Calculated properties

MnPtCu2 [P4/mmm, tetragonal], at 10 GPa by mTASK => magnetic moment per atom 1.18 μB per atom
VCuAl [P4/nmm, tetragonal], -1.5% biaxial strain in the (100) plane, other dimensions held by PBEsol => calculated bandgap 0.00 eV
TiAg6Al5 [Cmmm, orthorhombic] by MS2 => electronic DOS in a window of about ±0.4 eV centered on the Fermi energy 0.423 states/eV per atom
Hf3Zr2VN6 [P3m1, trigonal] by r2SCAN => volume 11.3 Å3/atom
ZnSnGePAs [P1, triclinic], +1% biaxial strain in the (001) plane by LDA => elastic strain energy 1.805 meV/atom, average in-plane stress (tensile positive) 1.350 GPa
Zr4RhCo [I422, tetragonal] by PET-OMat-S (machine-learned potential) => lowest zone-centre optic mode frequency (negative when imaginary) 86.90 1/cm
RuZn7 [Fm-3m] by PBEsol => electronic DOS in a window of about ±0.2 eV centered on the Fermi energy 0.478 states/eV per atom
C5OsSe5 [C2/c, monoclinic], on the lattice of C5FeSe5 by r2SCAN+rVV10 => average distance from each atom to its closest neighbor 1.704 Å, mean distance between the osmium site and the 5 closest atoms 1.926 Å
Gd6TaO12 [R-3, rhombohedral] by SevenNet-l3i5 (machine-learned potential) => enthalpy of formation -3.32 eV per atom
potassium tetrachloroaurate (KAuCl4) [P21/c, monoclinic] by LDA (remark: doubtful) => hole effective mass mh* harmonically averaged over directions 2.375 mₑ
In2Al5Sb6As [R3m, rhombohedral] by r2SCAN => 50th-percentile optical transition energy 3.819 eV
CsCoO2 [Fd-3m] by MACE-MPA-0 (machine-learned potential) => volume 19.6 Å3/atom
Mg4CoCu3 [P4/mmm, tetragonal] by LDA => volume 13.8 Å3/atom
Co2AgNi [P4/mmm, tetragonal] by MACE-MPA-0 (machine-learned potential) => lowest zone-centre optic mode frequency (negative when imaginary) 72.72 1/cm
L10 CoPt, +3% biaxial strain in the (001) plane by OFR2 => electronic DOS in a window of about ±0.2 eV centered on the Fermi energy 1.045 states/eV per atom, mean Fermi velocity ⟨vF⟩ 3.681 10⁵ m/s, electron spin polarization in an energy window around EF -64.37 %, highest spin moment of any atom 1.978 Bohr magnetons, elastic strain energy 24.84 meV/atom, average in-plane stress (tensile positive) 9.458 GPa; vs experiment: CoPt (P4/mmm): ordered moment = 1.7 μB (for Co, on a powder)
Ru2Nb2C3 [C2/m] by r2SCAN => enthalpy of formation -0.22 eV per atom